With DFT-PBE, we obtain for Nb3V3Mn2 (R3m) a cell volume per atom of 14.4 Å³/atom.
Calculations on TiMoN (F222) with DFT (r2SCAN) yield a density of states within about 0.4 eV of the Fermi energy of 0.539 states/eV per atom and a total energy with respect to the Imma-ordered phase of 9.335 meV atom⁻¹.
With DFT-PBE, we obtain for marcasite-type RuAs2 (Pnnm) (+3% biaxial strain in the (001) plane) a cell volume per atom of 18.0 Å³/atom. In experiments on unstrained RuAs2 (Pnnm), the volume is 16.61 Å³/atom (diffraction).
With SevenNet-0 (machine-learned potential), we obtain for scheelite HfGeO4 (uniaxial strain ∥ [110]: +2.25%) a softest optical mode frequency at q = 0 (negative if unstable) of 122.0 1/cm.
Calculations on hexagonal Zr3Al3C5 (#194) with DFT (r2SCAN) yield a calculated density of 5.135 g/cc, a mean NN distance of 2.143 Å, an a-axis lattice constant of 3.348 Å, a c of 27.63 Å and a ⟨d⟩ from the Zr site to its 6 NNs of 2.392 Å. When it is measured, the density is 5.02 g/cm³ (ceramic) and a = 3.347, c = 27.642 Å (powder, X-ray diffraction).
With DFT-PBEsol, we obtain for tetragonal ordered Cd0.5Zn0.5Te (#115) a heat of formation of -0.38 eV per atom.
With DFT-PBE, we obtain for tetragonal ErCoAuB2 (#119) a density of states within about 0.2 eV of the Fermi energy of 3.277 states/eV per atom, an electron spin polarization in an energy window around EF of -82.55 % and a highest spin magnetic moment among all atomic sites of 2.579 μ_B.
Calculations on monoclinic Os4Li3Si3 (#12) with DFT-PBEsol yield a cell volume per atom of 12.1 Å³/atom.
With DFT-PBE, we obtain for orthorhombic ordered Cd0.25Zn0.75Se (#38) a heat of formation of -0.67 eV per atom.
Calculations on tetragonal ordered In0.5Ga0.5Se (#140) (under uniaxial strain of +2.4% in the [100] direction, other dimensions fixed) with TASK yield a computed electronic band gap of 0.28 eV.
Calculations on γ-TiCu (P4/nmm) (at 16 GPa) with DFT (r2SCAN) yield a cell volume per atom of 12.9 Å³/atom. As measured, TiCu (P4/nmm) at ambient pressure has a volume of 14.22 Å³/atom (diffraction).
Calculations on tetragonal Cu3Mg2CdAs4 (#111) with LDA+SOC yield a computed electronic band gap of 0.00 eV.
With hybrid DFT (HSE06), we obtain for rhombohedral Cs6OCl4 (#167) (+2% (0001) biaxial strain) a computed minimum vertical band gap of 3.006 eV.
With MACE-MPA-0 (machine-learned potential), we obtain for trigonal MgHgZnS3 (#156) (-0.8% (0001) biaxial strain) an E(ε) − E(0) of 0.919 meV atom⁻¹ and a mean in-plane stress σ∥ (positive = tensile) of -0.788 GPa.
Calculations on tetragonal Sr2RuNbO6 (#87) (-3% (001) biaxial strain) with SevenNet-l3i5 (machine-learned potential) yield a cell volume per atom of 12.6 Å³/atom.
With PW91, we obtain for orthorhombic Ru3Ni (#47) (at a pressure of 2.5 GPa) a density of states within about 0.2 eV of the Fermi energy of 1.198 states/eV per atom and a mean carrier speed at the Fermi energy of 3.830 10⁵ m/s.
Calculations on orthorhombic Zn6SeTe5 (#65) with DFT-PBEsol yield a density of states within about 0.4 eV of the Fermi energy of 0.447 states/eV per atom.
With DFT-PBE, we obtain for orthorhombic Ta2O5 (#65) a reciprocal of the direction-averaged inverse hole effective mass of 2.152 m_e.
Calculations on tetragonal ordered Mg0.75Zn0.25O (#123) (at a pressure of 5 GPa) with hybrid DFT (HSE06) yield a computed electronic band gap of 4.66 eV.
Calculations on an ultrathin sheet of Sn2Ge2SeTe3 (strained -0.8% along both in-plane axes) with HSE03 (remark: doubtful: the step to a band edge, which was taken from another method's bands, may not hold here) yield an electron affinity of 3.52 eV.
With DFT (r2SCAN), we obtain for SnSi2CGe2 (P3m1) (-3% uniaxial strain along [0001], other dimensions held) a mean NN distance of 2.194 Å, a shortest C–neighbor distance in the first coordination shell of 1.873 Å and a longest center-to-vertex distance in the C coordination polyhedron of 1.880 Å.
Calculations on InAl3P4 (P3m1) with DFT-PBE yield a cell volume per atom of 22.2 Å³/atom.
With r²SCAN+SOC, we obtain for cubic Cs2SnI6 (#225) a longitudinal sound speed in the polycrystalline material of 1.941 km s⁻¹, a transverse wave speed cT in a polycrystalline solid of 1.083 km s⁻¹ and a Debye temperature (elastic) of 100.0 K.
Calculations on rock-salt AgF (#225) (+0.5% (110) biaxial strain) with AM05 yield a computed electronic band gap of 0.00 eV. In the lab, unstrained AgF (Fm-3m) shows a band gap of 2.8 eV.
Calculations on monoclinic Y2GeSiO7 (#8) (+0.75% (010) biaxial strain) with HSE06@PBE yield a computed minimum vertical band gap of 6.131 eV.
With r²SCAN+D4, we obtain for tetragonal ordered In0.6Al0.4P (#119) (+2% equibiaxial strain in (001), other strain components zero) a reciprocal of the direction-averaged inverse hole effective mass of 0.272 m_e.
With DFT-PBE, we obtain for BaFe2TiO6 (R3) (on the lattice of BaFe2HfO6) a highest spin magnetic moment among all atomic sites of 3.723 μ_B.
Calculations on hexagonal Ta2NbC3 (#187) with optB88-vdW yield a computed electronic band gap of 0.00 eV.
With PET-OMAD-S+D3(BJ) (machine-learned potential), we obtain for RbCdSb (P4/nmm) (-1.2% biaxial strain in the (001) plane) a softest optical mode frequency at q = 0 (negative if unstable) of 40.29 1/cm.
Calculations on a sheet of NbMoTe4 with BLYP yield a vacuum work function of 4.59 eV.
Calculations on monoclinic ordered MoS0.75Se1.25 (#6) (uniaxial strain ∥ [100]: -0.5%) with GFN1-xTB (tight binding) (remark: doubtful: it relaxed to a cell whose proportions differ from the given one's by over 8%) yield a cell volume per atom of 19.3 Å³/atom.
With DFT-PBEsol, we obtain for ZrAu2 (I4/mmm) a density of states within about 0.2 eV of the Fermi energy of 0.543 states/eV per atom and a mean carrier speed at the Fermi energy of 2.486 10⁵ m/s.